{"compound": "hexagonal Cu2Ge", "space_group": "P-62m", "method": "r2SCAN meta-GGA", "D_calc [g/cm^3]": 7.978, "mean nearest-neighbour (NN) spacing [Å]": 2.449, "lattice parameter a [Å]": 6.102, "unit-cell edge length c [Å]": 3.868, "smallest separation between any copper atom and another atom [Å]": 2.365}
{"compound": "orthorhombic Zr2ScRh3", "space_group": "Immm", "method": "PET-OMat-S (machine-learned potential)", "remark": "without LO-TO splitting", "highest-frequency Γ mode without LO–TO splitting [1/cm]": 264}
{"compound": "tetragonal Cs2InF5", "space_group": "P4/mmm", "system": "-1.5% isotropic strain within the (001) plane", "method": "RS-DDH", "calculated bandgap [eV]": 9.78}
{"compound": "rhombohedral BaCaBiBr", "space_group": "R-3m", "system": "same cell size and shape as BaCaSbBr", "method": "SevenNet-0 (machine-learned potential)", "Hill shear modulus [GPa]": 8.07, "Young's modulus (Voigt–Reuss–Hill average) [GPa]": 22.34, "c11 [GPa]": 37.44, "c12 [GPa]": 27.81, "c13 [GPa]": 28.97, "c33 [GPa]": 46.06}
{"compound": "rhombohedral Hg2Zn3S2Te3", "space_group": "R3m", "system": "+1.5% axial strain in the [1-100] direction", "method": "r2SCAN meta-GGA", "E_strain [meV per atom]": 0.842, "axial stress under uniaxial loading (tensile positive) [GPa]": 0.733}
{"compound": "orthorhombic Ag2SnSe2Te", "space_group": "Cmc2_1", "system": "under an applied pressure of 0.5 GPa", "method": "HSE06 hybrid DFT", "volume per atom [Å3/atom]": 29.7}
{"compound": "wurtzite-derived Mg2PN3", "system": "+2.4% isotropic strain within the (100) plane", "method": "SCAN", "average electron effective mass [m0]": 0.38}
{"compound": "cubic RuCuP", "space_group": "F-43m", "method": "r2SCAN meta-GGA", "D_calc [g/cm^3]": 8.073, "mean nearest-neighbour (NN) spacing [Å]": 2.355, "lattice parameter a [Å]": 5.439, "Cu-site bond length averaged over the 4 nearest neighbours [Å]": 2.355}
{"compound": "Fe4Ir", "space_group": "I4/m", "system": "+1.2% biaxial strain in the (100) plane", "method": "r2SCAN meta-GGA", "magnetic moment per atom [μ_B/atom]": 2.36}
{"compound": "TaCo5Al4", "space_group": "P4/mmm", "method": "DFT-LDA", "density of states N(E) averaged over approximately EF ± 0.2 eV [states/eV per atom]": 0.401}
{"compound": "monoclinic Sr2YScPd4Zn4", "space_group": "C2/m", "method": "r2SCAN+rVV10+SOC", "density of states N(E) averaged over approximately EF ± 0.4 eV [states/eV per atom]": 0.578}
{"compound": "triclinic C26H10F2N4S2", "space_group": "P-1", "system": "under an applied pressure of 1 GPa", "method": "DFT-LDA", "average electron effective mass [m0]": 1.21}
{"compound": "rhombohedral Ba2LaRuO6", "space_group": "R-3", "system": "+3% axial strain in the [0001] direction", "method": "HSE06 hybrid DFT", "lattice parameter a [Å]": 5.997, "unit-cell edge length c [Å]": 15.08, "D_calc [g/cm^3]": 6.478, "mean nearest-neighbour (NN) spacing [Å]": 2.156, "d_min(Ru–first shell) [Å]": 1.951, "longest Ru bond length in the first coordination shell [Å]": 1.951}
{"compound": "cubic Zn4P6N12S", "space_group": "I-43m", "method": "PET-OMAD-S+D3(BJ) (machine-learned potential)", "volume per atom [Å3/atom]": 11.7}
{"compound": "monoclinic HfTiCSi", "space_group": "Pm", "system": "+3% biaxial strain in (100), no Poisson relaxation", "method": "GGA-PBEsol", "density of states N(E) averaged over approximately EF ± 0.2 eV [states/eV per atom]": 0.413, "E_strain [meV per atom]": 27.53, "average of the two in-plane principal stresses (tension taken as positive) [GPa]": 9.961}
{"compound": "SmSF", "space_group": "P4/nmm", "method": "HSE06 hybrid DFT", "remark": "doubtful", "calculated bandgap [eV]": 1.05, "lab value": "band gap = 2.53 eV (optical absorption edge)"}
{"compound": "Mg4Pd3In", "space_group": "P4/mmm", "method": "GGA-PBEsol", "bulk modulus B [GPa]": 86}
{"compound": "In5AsAlP7", "space_group": "R3m", "system": "-3% biaxial strain in the (0001) plane", "method": "OFR2", "density of states N(E) averaged over approximately EF ± 0.4 eV [states/eV per atom]": 0.181}
{"compound": "monoclinic BiP", "space_group": "C2/m", "system": "under an applied pressure of 0.5 GPa", "method": "GGA-PBEsol", "lattice parameter a [Å]": 11.23, "lattice parameter b [Å]": 3.221, "unit-cell edge length c [Å]": 6.393, "D_calc [g/cm^3]": 7.325, "mean nearest-neighbour (NN) spacing [Å]": 2.447, "smallest separation between any bismuth atom and another atom [Å]": 2.690}
{"compound": "monoclinic TaSeS", "space_group": "Pm", "method": "vdW-DF", "calculated bandgap [eV]": 0.00, "lab value": "TaSeS (phase not stated): band gap = 0 eV (a metal, no gap)"}
{"compound": "BaPtGe", "space_group": "P213", "system": "-2% biaxial strain in the (001) plane", "method": "GGA-PBEsol", "density of states N(E) averaged over approximately EF ± 0.4 eV [states/eV per atom]": 0.291, "E_strain [meV per atom]": 5.490, "average of the two in-plane principal stresses (tension taken as positive) [GPa]": -1.655}
{"compound": "orthorhombic NbMnFe", "space_group": "Imma", "method": "GGA-PBEsol", "E_f [eV atom⁻¹]": -0.20}
{"compound": "cubic MnPdNi4", "space_group": "F-43m", "system": "spin-parallel state", "method": "HISS", "calculated bandgap [eV]": 0.00}
{"compound": "orthorhombic Ti3MoCN", "space_group": "Amm2", "method": "MACE-MPA-0 (machine-learned potential)", "bulk modulus B [GPa]": 224}